Simulation summary

## Li3Ag3Sn2 (space group Pmm2)
PBE results
length of lattice vector a: 4.777 angstrom
lattice constant b: 6.137 angstrom
cell length c: 5.023 angstrom
theoretical density: 6.562 g cm⁻³
nearest-neighbor distance averaged over all atoms: 2.884 angstrom
shortest center-to-vertex distance in the Li coordination polyhedron: 2.853 angstrom

## W2Mo2S7Se (space group P3m1)
PBE+D3(BJ) results
length of lattice vector a: 3.165 angstrom
cell length c: 24.36 angstrom
theoretical density: 6.781 g cm⁻³
nearest-neighbor distance averaged over all atoms: 2.414 angstrom

## TiSiN2O (space group Cc), -0.5% uniaxial strain along [001]
PBEsol results
length of lattice vector a: 9.550 angstrom
lattice constant b: 5.818 angstrom
cell length c: 5.061 angstrom
theoretical density: 2.834 g cm⁻³
nearest-neighbor distance averaged over all atoms: 1.709 angstrom
shortest center-to-vertex distance in the Ti coordination polyhedron: 1.811 angstrom

## berlinite (AlPO4) (space group P3121), +3% uniaxial strain along [11-20]
PBEsol results
length of lattice vector a: 5.009 angstrom
cell length c: 10.99 angstrom
theoretical density: 2.503 g cm⁻³
nearest-neighbor distance averaged over all atoms: 1.570 angstrom
shortest center-to-vertex distance in the O coordination polyhedron: 1.533 angstrom
longest O–X distance (X = first-shell neighbor): 1.536 angstrom
experiment: unstrained AlPO4 (berlinite, P3121): a = 4.942 Å (298 K, X-ray diffraction), density = 2.56 g/cm³

## CaCH2O3Cl (space group C2/m), +1% biaxial strain in the (001) plane
r2SCAN results
length of lattice vector a: 9.904 angstrom
lattice constant b: 7.401 angstrom
cell length c: 6.959 angstrom
theoretical density: 2.400 g cm⁻³
nearest-neighbor distance averaged over all atoms: 1.419 angstrom
shortest center-to-vertex distance in the C coordination polyhedron: 1.262 angstrom
experiment: CaCH2O3Cl (C2/m): b = 7.38 Å (single crystal, 297 K, single-crystal X-ray diffraction, on the paper's own axes)

## PbSnAs2 (space group R3m), +0.8% biaxial strain in the (0001) plane
PBE+D3(BJ) results
length of lattice vector a: 4.208 angstrom
cell length c: 26.62 angstrom
theoretical density: 5.807 g cm⁻³
nearest-neighbor distance averaged over all atoms: 2.673 angstrom
shortest center-to-vertex distance in the Sn coordination polyhedron: 2.599 angstrom
longest Sn–X distance (X = first-shell neighbor): 2.698 angstrom

## In2Ga5P7 (space group R3m)
PBEsol results
length of lattice vector a: 3.930 angstrom
cell length c: 67.68 angstrom
theoretical density: 4.376 g cm⁻³
nearest-neighbor distance averaged over all atoms: 2.374 angstrom
shortest center-to-vertex distance in the In coordination polyhedron: 2.475 angstrom
longest In–X distance (X = first-shell neighbor): 2.537 angstrom

## moganite (SiO2)
r2SCAN results
length of lattice vector a: 13.81 angstrom
lattice constant b: 4.858 angstrom
cell length c: 8.723 angstrom
theoretical density: 2.629 g cm⁻³
nearest-neighbor distance averaged over all atoms: 1.612 angstrom
β angle of the conventional unit cell: 128.9 °
experiment: SiO2 (amorphous, fused silica): density = 2.21 g/cm³ (298 K)

## Ba4AuCrO6 (space group Cmcm)
PBE+U results
length of lattice vector a: 12.99 angstrom
lattice constant b: 5.906 angstrom
cell length c: 12.09 angstrom

## Ruddlesden–Popper Sr3Fe2O5F2
PBE+U results
length of lattice vector a: 3.931 angstrom
cell length c: 21.62 angstrom
experiment: a = 3.908, c = 21.383 Å (powder XRD)

## SiC (space group Pmma), at 2 GPa
r2SCAN results
length of lattice vector a: 2.594 angstrom
lattice constant b: 3.413 angstrom
cell length c: 4.752 angstrom
theoretical density: 3.164 g cm⁻³
nearest-neighbor distance averaged over all atoms: 1.756 angstrom
shortest center-to-vertex distance in the C coordination polyhedron: 1.566 angstrom
experiment: SiC (phase not stated) at ambient pressure: density = 3.16 g/cm³

## Sm3Fe9Ge9Si (space group Cm)
PBE results
length of lattice vector a: 18.38 angstrom
lattice constant b: 5.234 angstrom
cell length c: 7.807 angstrom
β angle of the conventional unit cell: 115.1 °

## InAlGa2S6 (space group Cm), -0.75% uniaxial strain along [010]
PBEsol results
length of lattice vector a: 15.75 angstrom
lattice constant b: 3.650 angstrom
cell length c: 7.064 angstrom
theoretical density: 3.956 g cm⁻³
nearest-neighbor distance averaged over all atoms: 2.315 angstrom
shortest center-to-vertex distance in the Al coordination polyhedron: 2.369 angstrom

## Hf2ZrNbO8 (space group Pmm2), -2% biaxial strain in the (001) plane
PBE results
length of lattice vector a: 3.520 angstrom
lattice constant b: 3.520 angstrom
cell length c: 10.52 angstrom
theoretical density: 8.529 g cm⁻³
nearest-neighbor distance averaged over all atoms: 2.040 angstrom
shortest center-to-vertex distance in the O coordination polyhedron: 2.021 angstrom

## BaCaH4 (space group Pmn2_1)
PBE results
length of lattice vector a: 3.940 angstrom
lattice constant b: 6.443 angstrom
cell length c: 7.294 angstrom
theoretical density: 3.254 g cm⁻³
nearest-neighbor distance averaged over all atoms: 2.405 angstrom

## Si3Ge2C3 (space group Cmm2)
PBE results
length of lattice vector a: 6.693 angstrom
lattice constant b: 6.803 angstrom
cell length c: 4.768 angstrom
theoretical density: 4.062 g cm⁻³
nearest-neighbor distance averaged over all atoms: 2.021 angstrom
shortest center-to-vertex distance in the C coordination polyhedron: 1.960 angstrom

## Cd3ZnSSe3 (space group R3m)
PBE results
length of lattice vector a: 8.511 angstrom
cell length c: 10.38 angstrom
theoretical density: 5.140 g cm⁻³
nearest-neighbor distance averaged over all atoms: 2.507 angstrom

## LaSi2TaO8 (space group I-4m2), at 2.5 GPa
PBEsol results
length of lattice vector a: 6.831 angstrom
cell length c: 5.963 angstrom
theoretical density: 6.016 g cm⁻³
nearest-neighbor distance averaged over all atoms: 1.736 angstrom
shortest center-to-vertex distance in the Ta coordination polyhedron: 2.127 angstrom
longest Ta–X distance (X = first-shell neighbor): 2.149 angstrom

## CuInI4 (space group P-3m1)
PBE+D3(BJ) results
length of lattice vector a: 4.084 angstrom
cell length c: 26.08 angstrom
theoretical density: 6.045 g cm⁻³
nearest-neighbor distance averaged over all atoms: 2.931 angstrom

## AuAlTeSe (space group Pmm2), at 2 GPa
PBE+D3(BJ) results
length of lattice vector a: 4.030 angstrom
lattice constant b: 4.069 angstrom
cell length c: 5.500 angstrom
theoretical density: 7.928 g cm⁻³
nearest-neighbor distance averaged over all atoms: 2.640 angstrom
shortest center-to-vertex distance in the Te coordination polyhedron: 2.726 angstrom

## YTlOSe (space group Pmm2), -0.8% biaxial strain in the (010) plane
PBE results
length of lattice vector a: 3.778 angstrom
lattice constant b: 4.666 angstrom
cell length c: 6.647 angstrom
theoretical density: 5.502 g cm⁻³
nearest-neighbor distance averaged over all atoms: 2.493 angstrom
shortest center-to-vertex distance in the Tl coordination polyhedron: 2.939 angstrom

## In4C2Ge (space group R3m)
rev-vdW-DF2 results
length of lattice vector a: 3.579 angstrom
cell length c: 39.42 angstrom
theoretical density: 6.331 g cm⁻³
nearest-neighbor distance averaged over all atoms: 2.439 angstrom
shortest center-to-vertex distance in the C coordination polyhedron: 2.148 angstrom
longest C–X distance (X = first-shell neighbor): 2.409 angstrom

## B4Ge (space group R-3m)
LDA results
length of lattice vector a: 6.230 angstrom
cell length c: 12.50 angstrom
theoretical density: 4.120 g cm⁻³
nearest-neighbor distance averaged over all atoms: 1.841 angstrom

## RuNi7Si4 (space group P-3m1), at 5 GPa
PBE results
length of lattice vector a: 3.896 angstrom
cell length c: 10.08 angstrom
theoretical density: 7.822 g cm⁻³
nearest-neighbor distance averaged over all atoms: 2.327 angstrom
mean bond length between the Ru site and its 14 nearest neighbours: 2.614 angstrom

## Cs6VSiF14 (space group Cmmm)
PBE+U results
length of lattice vector a: 12.12 angstrom
lattice constant b: 12.14 angstrom
cell length c: 6.267 angstrom

## RuIn3 (space group P42/mnm), +1.5% uniaxial strain along [001]
r2SCAN results
length of lattice vector a: 6.999 angstrom
cell length c: 7.416 angstrom
theoretical density: 8.145 g cm⁻³
nearest-neighbor distance averaged over all atoms: 2.672 angstrom
shortest center-to-vertex distance in the In coordination polyhedron: 2.643 angstrom
longest In–X distance (X = first-shell neighbor): 2.798 angstrom
experiment: unstrained RuIn3 (P42/mnm): a = 6.995, c = 7.236 Å (powder X-ray diffraction)

## GdCuInO4 (space group I4mm), at 2 GPa
PBEsol results
length of lattice vector a: 3.819 angstrom
cell length c: 11.40 angstrom
theoretical density: 7.985 g cm⁻³
nearest-neighbor distance averaged over all atoms: 2.076 angstrom
shortest center-to-vertex distance in the O coordination polyhedron: 1.910 angstrom
longest O–X distance (X = first-shell neighbor): 2.265 angstrom

## Sc3InN4 (space group C2/m), +2.25% biaxial strain in the (001) plane
PBE results
length of lattice vector a: 10.92 angstrom
lattice constant b: 3.312 angstrom
cell length c: 5.530 angstrom
theoretical density: 5.168 g cm⁻³
nearest-neighbor distance averaged over all atoms: 2.238 angstrom
shortest center-to-vertex distance in the N coordination polyhedron: 2.207 angstrom

## Sb4S3Te3 (space group C2/m), -1% biaxial strain in the (001) plane
r²SCAN+D3(BJ) results
length of lattice vector a: 20.46 angstrom
lattice constant b: 4.043 angstrom
cell length c: 6.981 angstrom
theoretical density: 5.569 g cm⁻³
nearest-neighbor distance averaged over all atoms: 2.753 angstrom
shortest center-to-vertex distance in the Te coordination polyhedron: 2.946 angstrom

## In2AuGaP4 (space group Pmm2), -1.2% biaxial strain in the (100) plane
PBEsol results
length of lattice vector a: 4.074 angstrom
lattice constant b: 8.104 angstrom
cell length c: 5.445 angstrom
theoretical density: 5.729 g cm⁻³
nearest-neighbor distance averaged over all atoms: 2.394 angstrom
shortest center-to-vertex distance in the Ga coordination polyhedron: 2.334 angstrom

## SmNi2Si (space group Pnma)
PBE results
length of lattice vector a: 7.164 angstrom
lattice constant b: 6.347 angstrom
cell length c: 5.552 angstrom

## Pt2Ga3 (space group P-3m1)
PBE results
length of lattice vector a: 4.308 angstrom
cell length c: 5.293 angstrom
theoretical density: 11.70 g cm⁻³
nearest-neighbor distance averaged over all atoms: 2.557 angstrom
experiment: a = 4.23, c = 5.18 Å (Ni2Al3 type, X-ray diffraction)